First-principles data

- benitoite (BaTiSi3O9): r²SCAN, at 300 K with vibrations cell volume per atom 14 Å³/atom; vs observed: volume = 13.31 Å³/atom (diffraction)
- TiNiSb (space group No. 216): revPBE+D3 cell volume per atom 17 Å³/atom; vs observed: volume = 16.87 Å³/atom (diffraction)
- Zr5Sn3 (space group No. 193): BLYP cell volume per atom 24 Å³/atom
- fcc platinum: RPBE cell volume per atom 16 Å³/atom; vs observed: volume = 15.08 Å³/atom (diffraction)